Calculated properties

Calculations on the (010) facet of TaCaBa₂O₆ (#12) (8.9 Å film) with WC yield an electronic DOS in a window of about ±0.2 eV centered on the Fermi energy of 0.977 states/eV per atom. Calculations on Mg substituting for Li in LiSr3TaO6 (R-3c) (1 in 4) with HSE06 yield a calculated maximum bandgap in the neighbourhood of the Fermi energy of 5.282 eV and a calculated gap between the highest occupied and lowest unoccupied levels of 0.000 eV. With PET-OMat-S (machine-learned potential), we obtain for a neutral Pb interstitial in Pb7S5Se2 (P-1) (28-atom cell, from the pure elements) an E_form of 2.44 eV. Calculations on RbICl (#2) with PBEsol yield a volume per atom of 39.8 A^3/atom. With LDA, we obtain for the (110) facet of Cs₃BAs₂ (#15) (13.5 Å film) (remark: doubtful: it includes the strain energy of another functional's geometry) a specific surface energy of 0.25 J/m2. Calculations on the Vac_P⁰ defect (site 7 of 7) in AlGaIn₅P₇ (#160) (42-atom cell) with HSE06 (remark: doubtful) yield a calculated maximum bandgap in the neighbourhood of the Fermi energy of 0.512 eV and a total spin moment per cell of 1 Bohr magnetons. Calculations on the (100) facet of Ga₂Mg₄Sr (#65) (11.3 Å film) with optB88-vdW yield an electronic DOS in a window of about ±0.2 eV centered on the Fermi energy of 0.528 states/eV per atom. Calculations on the Cᵢ⁰ defect in hcp cadmium (#194) (36-atom cell, from the pure elements) with PBEsol (remark: doubtful: it relaxed to a cell whose proportions differ from the given one's by over 8%) yield an E_form of 3.59 eV. With MACE-MPA-0 (machine-learned potential), we obtain for AgCu₂Ni₄Co₅ (#8) a volume per atom of 11.7 A^3/atom. Calculations on the As_Ni⁰ defect (4-fold site) in Ni₃IrY₂As₄ (#115) (30-atom cell, from the pure elements) with HSE06 (remark: doubtful: it includes the strain energy of another functional's geometry) yield an E_form of 1.32 eV. With r2SCAN, we obtain for vanadium substituting for Mo (site 2 of 2) in Mo₃K₂As₃ (#187) (1 in 12) an electronic DOS in a window of about ±0.4 eV centered on the Fermi energy of 0.464 states/eV per atom. Calculations on the Al_Pt⁰ defect (next to 2 Al, 1 Ge, 4 Pt and 4 Sc) in AlPt₄Sc₂Ge (#38) (24-atom cell) with HISS yield an electronic DOS in a window of about ±0.4 eV centered on the Fermi energy of 0.225 states/eV per atom. Calculations on Sn₂Ag₂SiGe₃Te₈ (#12) with r2SCAN yield a volume per atom of 26.9 A^3/atom. Calculations on the Te_Sn defect (site 2 of 2) in tin disulfide (#166) (1 in 12) with RS-DDH yield a calculated maximum bandgap in the neighbourhood of the Fermi energy of 1.526 eV and a calculated gap between the highest occupied and lowest unoccupied levels of 1.526 eV. As measured, undoped SnS2 (P-3m1) has a band gap of 2.29 eV (300 K, piezoreflectance). With PBEsol, we obtain for the (110) surface of Cr3Pd2 (I4/mmm) (7.8 Å film) a specific surface energy of 2.39 J/m2. Calculations on the Ge_Cu defect in B2 CuPd (#221) (1 in 16) with LDA (remark: doubtful: it includes the strain energy of another functional's geometry) yield a substitutional energy of -2.23 eV. With GAM, we obtain for Al₆Au₂Pd (#12) an electronic DOS in a window of about ±0.4 eV centered on the Fermi energy of 0.318 states/eV per atom. With r2SCAN, we obtain for the (100) facet of CoSc₅ (#12) (10.1 Å film) a specific surface energy of 1.16 J/m2. With CHGNet 0.3.0 (machine-learned potential), we obtain for the (100) facet of UAsS (#139) (7.6 Å film) a specific surface energy of 0.49 J/m2. Calculations on the (110) facet of Mo₄V₅ (#139) (6.4 Å film) with optPBE-vdW yield an electronic DOS in a window of about ±0.2 eV centered on the Fermi energy of 1.255 states/eV per atom. Calculations on the (001) surface of ScTe2 (Immm) (13.5 Å film) with r2SCAN yield a specific surface energy of 1.29 J/m2. Calculations on Ti substituting for Mn in Cu2InMnSe4 (I-42m) (1 in 4) with PBEsol yield an electronic DOS in a window of about ±0.4 eV centered on the Fermi energy of 0.296 states/eV per atom, a spin polarization near the Fermi level of 65.38 %, a total spin moment per cell of 12.87 Bohr magnetons and a largest atomic spin magnetic moment of 3.917 Bohr magnetons. Calculations on Al5P2AsSb2 (Imm2) with r2SCAN yield an E_form of -0.48 eV/atom. Calculations on the (110) facet of Nb₆Ti₂Zr (#12) (8.3 Å film) with HSE06 yield a calculated E_gap of 0.00 eV. Calculations on Hf substituting for Zr (site 2 of 3) in Zr3Ti3NbN7 (R3m) (16.7% Hf) with r2SCAN yield an electronic DOS in a window of about ±0.4 eV centered on the Fermi energy of 0.388 states/eV per atom. With HISS, we obtain for the Vac_Se⁰ defect (site 2 of 6) in Ga₈TeSe₆S (#156) (48-atom cell) a calculated maximum bandgap in the neighbourhood of the Fermi energy of 0.844 eV and a calculated gap between the highest occupied and lowest unoccupied levels of 0.844 eV. Calculations on a neutral Al interstitial in Ir2Al3 (P-3m1) (45-atom cell) with r2SCAN yield an electronic DOS in a window of about ±0.4 eV centered on the Fermi energy of 0.446 states/eV per atom. With MACE-MPA-0 (machine-learned potential), we obtain for SrCaGeO4 (Cmcm) an E_form of -2.57 eV/atom. With r2SCAN, we obtain for the (110) facet of TlRbS (#12) (8.4 Å film) a calculated E_gap of 1.53 eV. With PBEsol, we obtain for the Vac_Si⁰ defect (9-fold site) in Cu₄Hf₃Si₄ (#12) (33-atom cell, from the pure elements) an E_form of 2.65 eV. With TM, we obtain for the (001) facet of BiScO₃ (#14) (7.5 Å film) an ionization energy of 5.71 eV. Calculations on CuIr3In8 (Pm-3m) with r2SCAN+D3(BJ)-ATM+SOC yield a volume per atom of 21.0 A^3/atom.